{"compound": "SrP3", "space_group": "C2/m", "method": "DFT-r2SCAN", "V/N [Å3/atom]": 22.4}
{"compound": "Fe2CoB2", "space_group": "P4/mbm", "method": "DFT-r2SCAN", "V/N [Å3/atom]": 8.6}
{"compound": "TlAg16Al7B8O32", "space_group": "I-4", "method": "DFT-HSE06", "V/N [Å3/atom]": 11.1}
{"compound": "Ba1 Mo3 Te3", "space_group": "P6₃/m", "method": "r²SCAN+rVV10", "V/N [Å3/atom]": 25.9}
{"compound": "NaInTe2", "space_group": "I4/mcm", "method": "HSE06+D3", "V/N [Å3/atom]": 28.5, "experiment": "volume = 31.53 Å³/atom (diffraction)"}
{"compound": "Ho2NiSb4", "space_group": "P-4m2", "method": "r²SCAN+rVV10", "V/N [Å3/atom]": 24.2}
{"compound": "CrCd4In7Sn4As16", "space_group": "I-4", "method": "r²SCAN+rVV10", "V/N [Å3/atom]": 27.6}
{"compound": "B4 Hg1 Mo5", "space_group": "Pmmm", "method": "DFT-r2SCAN", "V/N [Å3/atom]": 12.0}